Calculated properties

Crystal & Space group & System & Method & Remark & Result & expt. \\
\hline
Y4Cu7Be2Si7 & P1 & - & DFT (PBE) & - & mean atomic volume 15 Å³/atom & - \\
TlWF7 & P3, No. 143 & - & G0W0 with spin-orbit coupling & - & calculated band gap 7.0 eV & - \\
half-Heusler YPdSb & F-43m, No. 216 & - & HSE06 hybrid DFT & - & calculated band gap 0.4 eV & - \\
Ba2NiFeO6 & P4/mmm, No. 123 & - & r2SCAN meta-GGA & - & crystallographic density Dx 6.67 g/cc; cohesive energy 4.99 eV atom⁻¹; DOS at EF 0.542 per eV per atom & - \\
ScCr2O3Cl3 & P2_1/m, No. 11 & - & r²SCAN+rVV10 & - & compression modulus 45 GPa & - \\
Rb2Sr2Co2O7 & P-31m, No. 162 & - & r²SCAN+U & - & mean atomic volume 17 Å³/atom & - \\
Ag(NO2)2 & C2/m, No. 12 & - & r2SCAN meta-GGA & - & net spin moment 0.0 μ_B/atom & - \\
KV2O5 & Cmme & - & r²SCAN+U & - & crystallographic density Dx 2.77 g/cc & - \\
PbPdF4 & I4/mcm, No. 140 & - & optB86b-vdW & - & crystallographic density Dx 6.83 g/cc; energy relative to the most stable decomposition products -16 meV atom⁻¹ & density = 6.92 g/cm³ (KBrF4 type, X-ray) \\
Sm2Pt2Cd & P4/mbm, No. 127 & element: H & r2SCAN meta-GGA & 4f levels left out & mean binding energy of hydrogen in the interstices 0.16 eV atom⁻¹; volume increase of the H-filled structure relative to the unfilled host 5.9 %; hydrogen atoms accommodated per host formula unit 2; E_hull of the H-filled phase (that phase excluded from the hull) 58 meV atom⁻¹; volume expansion per absorbed hydrogen atom 3.4 Å3 & - \\
InNbO3 & Fd-3m, No. 227 & - & HSE06 hybrid DFT & - & calculated band gap 0.0 eV & - \\
Na2Re2BAs2 & I4/mmm, No. 139 & - & r2SCAN meta-GGA & - & maximum local magnetic moment 0.15 μB; μ0M 0.04 T; spin polarization ratio at the Fermi energy (absolute value) 21 %; energy advantage of parallel spin alignment over the best alternative arrangement 0.9 meV per magnetic atom & - \\
olivine-type Mn2SiS4 & Pnma & - & r2SCAN meta-GGA & - & mean atomic volume 20 Å³/atom & volume = 20.00 Å³/atom (diffraction) \\
CaMnZnGe2 & I-4m2, No. 119 & - & r2SCAN meta-GGA & - & maximum local magnetic moment 3.71 μB; μ0M 0.46 T; spin polarization ratio at the Fermi energy (absolute value) 43 %; energy advantage of parallel spin alignment over the best alternative arrangement 6 meV per magnetic atom & - \\
beryllium difluoride & P3_121, No. 152 & - & DFT (PBE) & - & enthalpy of formation -3.2 eV atom⁻¹ & BeF2 (phase not stated): formation enthalpy = -1027.4 kJ/mol (298 K) \\
Mn3WO6 & R3, No. 146 & - & r2SCAN meta-GGA & - & crystallographic density Dx 6.53 g/cc; energy relative to the most stable decomposition products 16 meV atom⁻¹; cohesive energy 5.60 eV atom⁻¹ & - \\